Crystal; Space group; System; Theory; Remark; ΔH_f [eV per atom]; experimental value
C40 niobium disilicide; P6₂22; -; MS2; -; -0.45; formation enthalpy = -138.1 kJ/mol, or -0.4771 eV/atom (hexagonal, 298 K)
orthorhombic lead(II) chloride; -; using the r2SCAN-rVV10 relaxed structure; RPA; -; -1.35; formation enthalpy = -359 kJ/mol (standard enthalpy quoted from a thermochemical table)
B2 YRh; Pm3̄m; -; r2SCAN+D4; -; -0.86; formation enthalpy = -152 kJ/mol (298 K, high temperature calorimetry)
Nb3Ir; Pm-3n; -; r2SCAN+D3; -; -0.48; -
cerussite (lead carbonate); Pnma; -; PBE+D3; D3 may have made this false; -1.44; formation enthalpy = -700 kJ/mol, or -1.451 eV/atom (cerussite, 298 K)
trigonal magnesium antimonide; -; -; r2SCAN+D4; -; -0.51; formation enthalpy = -300 kJ/mol (hexagonal, 298 K)
thallium bismuth sulfide; R3̄m; -; optB88-vdW; -; -0.50; -
scheelite-type gadolinium lithium fluoride; -; -; revPBE; -; -3.59; -
manganese phosphorus trisulfide; C2/m; -; rev-vdW-DF2; -; -0.42; -
pyrite-type ruthenium diselenide; -; -; r²SCAN; -; -0.52; formation enthalpy = -161.5 kJ/mol (pyrite type, 298 K)
B2 nickel titanium; -; -; BEEF-vdW; -; -0.35; formation enthalpy = -0.3223 eV/atom (solution calorimetry in liquid Al)
filled skutterudite CeFe₄P₁₂; -; -; r2SCAN+D3; -; -0.66; -
C15 TaCo₂; Fd3̄m; -; HSE06; -; -0.02; -
niningerite (magnesium sulphide); -; -; SCAN; -; -1.69; formation enthalpy = -348 kJ/mol (niningerite, 298.15 K)
olivine-type lithium nickel phosphate; -; -; r2SCANh; -; -2.29; -
Mn₂ZnAs₂; P3̄m1; -; HSEsol; -; -0.35; -